| Formula | Space group | Case | Theory | Remark | Result | experimental value |
|---|---|---|---|---|---|---|
| BeGeSb2 | I-42d, No. 122 | - | DFT-r2SCAN | - | average volume per atom 25.4 A^3/atom | - |
| Ga7NAs6 | I-4m2, No. 119 | - | DFT-HSE06 | - | computed smallest direct gap 0.893 eV; hole effective mass (harmonic mean over directions) 0.140 m_0 | - |
| Mg3BN3 | P63/mmc | +0.5% biaxial strain in the (11-20) plane | DFT-PBEsol | - | average volume per atom 12.5 A^3/atom | unstrained Mg3BN3 (P63/mmc): volume = 12.46 Å³/atom (diffraction) |
| gold | - | (111) plane strained biaxially by +1.5% | N12 | - | bulk resistivity × MFP, basal plane 8.594 10⁻¹⁶ Ω m²; out-of-plane (c-axis) ρλ product 8.484 10⁻¹⁶ Ω m²; mean in-plane stress (negative in compression) 1.822 GPa | - |
| zinc aluminate spinel | Fd-3m, No. 227 | (110) plane strained biaxially by -1% | DFT-r2SCAN | - | average volume per atom 9.3 A^3/atom | unstrained ZnAl2O4 (Fd-3m): volume = 9.44 Å³/atom (diffraction) |
| CoNi7 | Cmmm, No. 65 | - | DFT-r2SCAN | doubtful: the run may have ended in a false, metastable or unconverged electronic or spin state | formation energy from the elements 0.04 eV per atom | - |
| Li2TeBr6 | P-31m, No. 162 | - | DFT (LDA) | - | computed VBM–CBM gap 2.08 eV | - |
| niobium(IV) sulfide | R-3m, No. 166 | - | DFT (LDA) | - | average volume per atom 18.4 A^3/atom | - |